Crystal; Symmetry; Case; experiment; Functional; Remark; Result
(311) Ca3Pt4Cd8 surface; #225; -; -; r2SCAN meta-GGA; -; γ_surf 0.96 J/m²
GdCo4B; #191; -; -; r2SCAN meta-GGA; -; volume 12.4 Å³/atom
SnS2; #227; S_i; -; the study of a defect (r2SCAN, against HSE06's band edges); -; "energy of formation of the defect with the Fermi energy at the gap centre, in the growth limit that favours it 1.31 eV; formation energy of the interstitial with the Fermi level at midgap, referenced to the pure element 1.31 eV"
(101) ZrAuGa2 surface; #123; -; -; r2SCAN meta-GGA; -; γ_surf 1.42 J/m²
CaCu4P2; #136; -; -; r2SCAN meta-GGA; -; "density 5.96 g/cm^3; E_compound − E_competing phases -24 meV atom⁻¹; cohesive energy per atom 4.00 eV/atom; N(EF) 0.17 per eV per atom"
Hf6Os7Al16; #225; -; -; r2SCAN meta-GGA; -; calculated band gap Eg 0.00 eV
SrAu2F8; #97; -; -; r2SCAN, at 300 K with vibrations; -; r2SCAN volume at 300 K including vibrational effects 16.90 Å³/atom
(110) Ti3Zn3O surface; #227; -; -; r2SCAN+rVV10; -; γ_surf 2.14 J/m²
wolframite-type MgWO4; P2/c; -; band gap 4.06 eV (wolframite, monoclinic), optical gap 4.17 eV (at an unstated temperature, by ultraviolet–visible spectroscopy, on a sample made by solid-state reaction), density 6.8 g/cm³ (monoclinic); HSE06 hybrid DFT; -; "calculated Eg (direct) 5.04 eV; calculated band-gap energy (incl. SOC) 4.95 eV; density 6.89 g/cm^3; E_compound − E_competing phases -83 meV atom⁻¹"
Sr2PdAl2; #71; -; -; r2SCAN meta-GGA; -; volume 26.0 Å³/atom
Na3CuO2; #136; start: r²SCAN; -; GW (G₀W₀@r2SCAN); -; calculated band gap Eg 3.39 eV
CaV(PO4)2; #12; -; -; r2SCAN+U; -; "maximum magnetic moment on an individual atom 0.81 μ_B; saturation magnetisation μ_0M_s 0.00 T; energetic preference for ferromagnetism over the lowest-lying alternative ordering -2 meV per magnetic atom"
Mg7NbO6(O2)5; #146; -; -; HSE06 hybrid DFT; -; calculated band gap Eg 3.32 eV
(331) Li2AuSb surface; #216; -; -; r2SCAN+rVV10; -; γ_surf 0.62 J/m²
(301) MgPd4Au4 surface; #139; -; -; r2SCAN meta-GGA; -; "O adsorption energy (r2SCAN) 1.244 eV; r²SCAN adsorption energy of OOH 3.47 eV; E_ads(O) − E_ads(OOH) (r²SCAN) -2.23 eV"
Nb3WS8; #160; -; -; r2SCAN+rVV10; the magnetic order is undecided; "maximum magnetic moment on an individual atom 0.43 μ_B; saturation magnetisation μ_0M_s 0.12 T; unsigned degree of spin polarisation at EF 73 %; energetic preference for ferromagnetism over the lowest-lying alternative ordering 0.0 meV per magnetic atom"